Simulation summary

crystal, space group, case, experimental value, method, remark, result
AgSbBr₄, "P2/m, monoclinic", "sheet, 1 layer thick", -, LDA, -, mean electron mass 0.41 m_e
villiaumite (NaF), -, "(001) surface, 11.3 Å thick film", -, PET-MAD-S 1.6 (machine-learned potential), -, surface energy 0.38 J/m2
Ta2W2GeSi7, Cm, "neutral Si vacancy (site 3 of 7), 36-atom cell, from the pure elements", -, PET-OMat-S (machine-learned potential), -, defect formation energy 2.22 eV
ordered Zr₀.₅Ti₀.₅Si(100) surface, "Pmn2₁, orthorhombic", 5.6 Å thick film, -, PBE, -, work function 3.90 eV
La, "I4/mmm, tetragonal", -, -, PBE, -, density of states within about 0.4 eV of the Fermi level 1.544 states/eV per atom
HfZrO4, P21, -, -, SevenNet-l3i5 (machine-learned potential), -, energy of formation -3.45 eV/atom
bunsenite (NiO), -, "(110) surface, 7.4 Å thick film", -, SevenNet-l3i5 (machine-learned potential), not the ground state, surface energy 2.04 J/m2
Cu3Au-type Cu₃Pt, -, "neutral V_Pt, simulation box of 32 atoms", -, PBEsol, -, density of states within about 0.4 eV of the Fermi level 0.401 states/eV per atom
bcc Fe, Im-3m, "(001) surface, 5.7 Å film", -, PBE, -, density of states within about 0.2 eV of the Fermi level 1.374 states/eV per atom; spin polarisation near the Fermi level -68.61 %; largest spin moment on one atom 2.926 μB
TaVN2, P-6, -, -, PBE, -, energy of formation -1.05 eV/atom
Ga₂BP₃, "Cc, monoclinic", "Se_P (site 2 of 3), 1/18 substitution", -, r2SCAN, doubtful, substitution energy 1.14 eV
CdScInO₄ (cadmium scandium indium oxide), "R3m, rhombohedral", "(112̄0) surface, 3.5 Å thick film", -, PBE, -, ionization energy 6.00 eV
Ba2Hf7O16, R-3, -, -, PBEsol, -, lattice constant a 6.397 Å; lattice constant c 26.87 Å
HfSnO4, C2/m, "(100) surface, 10.5 Å film", -, HSE06@PBE, -, theoretical band gap 3.27 eV
Ti-V-Fe compound Ti₂VFe₃, "P3̄m1, trigonal", -, -, PBE, -, net moment 0.09 μB/atom
Bi₂Sb₂SeSTe₄, -, sheet, -, SCAN, -, ionization energy 5.27 eV
6H-ZnS(101̄0) surface, "P6₃mc, hexagonal", 7.7 Å thick film, ZnS (phase not stated): ionisation energy = 7.5 eV, LDA, -, ionization energy 5.07 eV
α-cristobalite GeO₂(001) surface, -, 12.6 Å thick film, "bulk GeO2 (rutile, P42/mnm): band gap = 4.68 eV (10 K, optical absorption)", LDA, -, theoretical band gap 2.10 eV
ordered MoTe₀.₇₅S₁.₂₅, "Cm, monoclinic", -, -, r2SCAN, doubtful: it includes the strain energy of another functional's geometry, energy of formation -0.71 eV/atom
K₂TiF₆ (potassium titanium fluoride), "P3̄m1, trigonal", -, -, SevenNet-0 (machine-learned potential), -, shear modulus (Hill average) 8.92 GPa; Young's modulus (Hill average) 24.06 GPa; elastic constant C11 52.31 GPa; elastic constant C12 20.72 GPa; elastic constant C13 14.75 GPa; elastic constant C33 38.60 GPa
Sn₂Ge₄Se₃Te₃, "Cm, monoclinic", -, -, SevenNet-l3i5 (machine-learned potential), without LO-TO splitting, top optical phonon 177 cm-1
KCuH3, I4/mcm, "Rb substituting for K, 1 in 8", -, r²SCAN+SOC, -, substitution energy 0.16 eV
Hf₂ZrTiS₂Se₆, "Cm, monoclinic", -, -, r²SCAN+D3(BJ), -, energy of mixing from HfZrSSe3 and HfTiSSe3 in the C2/m structure 3.784 meV/atom
ilmenite NiTiO3, R-3, -, "ordered moment = 2.25 μB (ilmenite, for Ni)", r2SCAN, not the ground state, largest spin moment on one atom 1.611 μB
3R-MoS2, R3m, "sheet, 1 layer", -, PBE+D3(BJ), -, cleavage energy 0.53 J/m2
chalcopyrite CuGaSe₂(110) surface, -, 13.8 Å thick film, -, PBEsol, -, ionization energy 5.07 eV
InAlPAs, "R3m, rhombohedral", "neutral V_As (next to 3 Al and 1 In), 32-atom cell, μi = μi(pure element)", -, SevenNet-0+D3(BJ) (machine-learned potential), -, defect formation energy 2.92 eV
YScB₂O₆, "R3̄, rhombohedral", "neutral V_B, simulation box of 40 atoms", -, PBE, -, net spin moment of the cell 3 μB; largest spin moment on one atom 0.361 μB
Ba2NbTiO6, P4/mmm, "Sb substituting for Ti, 1 in 4", -, PET-OMat-S (machine-learned potential), -, substitution energy 5.71 eV
SnO₂ (tin oxide), "P4₂/nmc, tetragonal", "neutral V_O, 24-atom cell, Sn-rich growth conditions", -, SevenNet-0 (machine-learned potential), -, defect formation energy 0.96 eV
theta-Al₂O₃, -, -, volume = 9.37 Å³/atom (diffraction), MACE-MPA-0 (machine-learned potential), -, volume 9.7 Å³/atom
GaSe (gallium selenide), "P6̄m2, hexagonal", -, "band gap = 2.1 eV (layered bulk, photoluminescence)", HSE06@PBE, -, theoretical band gap 1.49 eV